When TiO2 (P42/mnm) is measured, a = 4.593 Å (rutile) and the density is 4.23 g/cm³ (rutile). r2SCAN gives rutile TiO2 (P42/mnm) a lattice constant a of 4.597 Å, a lattice constant c of 2.954 Å, a density of 4.250 g/cm³, a mean distance to the nearest neighbour of 1.948 Å and a shortest distance between two atoms of 1.948 Å.
PBEsol gives body-centered cubic K a density of states within about 0.4 eV of the Fermi level of 0.768 states/eV per atom.
Measurements on BeS (F-43m) find a = 4.865 Å (sphalerite, 298 K) and a density of 2.36 g/cm³ (cubic, 298 K). PBE gives zinc-blende BeS (F-43m) a lattice constant a of 4.876 Å, a density of 2.353 g/cm³, a mean distance to the nearest neighbour of 2.111 Å and a mean distance from S to its 4 nearest neighbours of 2.111 Å.
PBE predicts that a (110) thin film of LiRuGa2 intermetallic (roughly 11 angstroms thick) has a lattice constant a of 4.292 Å, a lattice constant b of 6.070 Å, a mean distance to the nearest neighbour of 2.578 Å and a height between the outermost atoms of 8.965 Å.
LAK gives the V(In)× defect (site 1 of 3) in In3GaAs2Sb2 (Pm) (32-site supercell) a density of states within about 0.4 eV of the Fermi level of 0.189 states/eV per atom.
PBE predicts that titanium boride (TiB) (Pnma) has a density of states within about 0.2 eV of the Fermi level of 0.498 states/eV per atom.
PBE gives the (010) surface plane of indium aluminum phosphide (InAl2P3) (Imm2) (film thickness 17.8 Å) (remark: doubtful: it includes the strain energy of another functional's geometry) a surface energy of 0.89 J/m².
PBE predicts that the Fe(Al) defect in cobalt aluminum silicide (Co2AlSi2) (P-3m1) (1 out of 6) has a substitution energy of 1.16 eV.
r2SCAN gives a sheet of Ga8Se5Te2S an electron affinity of 3.68 eV.
PBE gives a (010) thin film of iron boride (FeB4) (about 8 Å thick, with carbon in place of the outermost boron) (remark: doubtful) a work function of 5.67 eV.
PBE predicts that the (001) surface plane of tin germanide (SnGe5) (C2/m) (film thickness: 10.7 Å, termination: H) has a distance between the film's outermost nuclei other than H of 10.17 Å and a shortest distance between two atoms other than H of 2.484 Å.
RPBE predicts that MgGeO3 (C2/m) has a hole mass (harmonic mean over directions) of 3.193 m_e.
In experiments on bulk Cu3Pt (ordered L1_2, Pm-3m), the band gap is 0 eV (metallic, no gap). PBE gives Cu3Au-type Cu3Pt(111) (film thickness 8.6 Å) a calculated band gap of 0.00 eV.
vdW-DF-cx gives the (001) surface of Ruddlesden-Popper Ba2ZrO4 (I4/mmm) (20.2 Å film) an electron affinity of 0.38 eV.
PBE gives t-ZrO2 (remark: doubtful) a hole mass (harmonic mean over directions) of 1.450 m_e.
LDA gives wurtzite BeSe(11-20) (P63mc) (film thickness 7.3 Å) an electron affinity of 3.31 eV.
PET-OMat-S (machine-learned potential) predicts that zirconium titanium oxide (ZrTi3O8) (I-42m) has a volume of 10.6 Å³ per atom.
As measured, GeO2 (P42/mnm) has a volume of 9.22 Å³/atom (diffraction). SevenNet-l3i5 (machine-learned potential) gives rutile GeO2 a volume of 9.7 Å³ per atom.
PBEsol gives a neutral N interstitial in TiIrO4 (Cmmm) (24-atom cell, from the pure elements) a formation energy of 3.59 eV.
As measured, GaN (P63mc) has a volume of 11.52 Å³/atom (diffraction). AM05 predicts that gallium nitride (GaN) has a volume of 11.3 Å³ per atom.
Experimentally, bulk Si (Fd-3m) has a smallest direct gap of 3.4 eV (300 K). GLLB-SC gives hexagonal diamond Si(0001) (P63/mmc) (film thickness: 12.7 Å, termination: H) a calculated smallest direct gap of 1.953 eV.
Measurements on As2Se3 (P21/c) find a formation enthalpy of -86.11 kJ/mol (powder, 298.15 K, fluorine combustion calorimetry). LDA gives As2Se3 (P21/c) (remark: doubtful: it includes the strain energy of another functional's geometry) a formation energy of -0.07 eV per atom.
RPBE predicts that MnP-type NiGe(001) (film thickness 5.7 Å) has a calculated band gap of 0.00 eV.
Measurements on GaSb (F-43m) find a longitudinal speed of sound of 4.26 km/s (298 K), a transverse speed of sound of 2.52 km/s and a Debye temperature of 266 K (zincblende, 300 K). PBE gives gallium antimonide (GaSb) (remark: doubtful) a longitudinal speed of sound in a polycrystal of 3.458 km/s, a transverse speed of sound in a polycrystal of 1.623 km/s and an elastic Debye temperature of 174.2 K.